First-principles data

Compound, Space group, Theory, Result, lab value
Ba₂BiLaO₆, No. 87, HSE06, calculated least direct gap 3.79 eV, Ba2BiLaO6 (C2/m): band gap 1.6 eV (optical absorption)
HfMoO₇Te, No. 2, r2SCAN+D4, volume 16 Å³ per atom, -